Simulation summary

| Formula | Space group | System | Functional | Volume [Å³ per atom] | experiment |
|---|---|---|---|---|---|
| Sc3Al2N5 | R-3m | -4.5% biaxial strain in the (0001) plane | PET-OMat-S (machine-learned potential) | 9.5 | - |
| cubic lead titanium oxide | #221 | - | TPSS | 12.3 | PbTiO3 (P4mm): volume = 12.68 Å³/atom (298 K, diffraction) |
| trigonal Ge15Si | #156 | +1.2% biaxial strain parallel to (0001) | GFN1-xTB (tight binding) | 24.6 | - |
| monoclinic Ti4Nb4Si5Ge3 | #6 | - | GGA-PBEsol | 15.3 | - |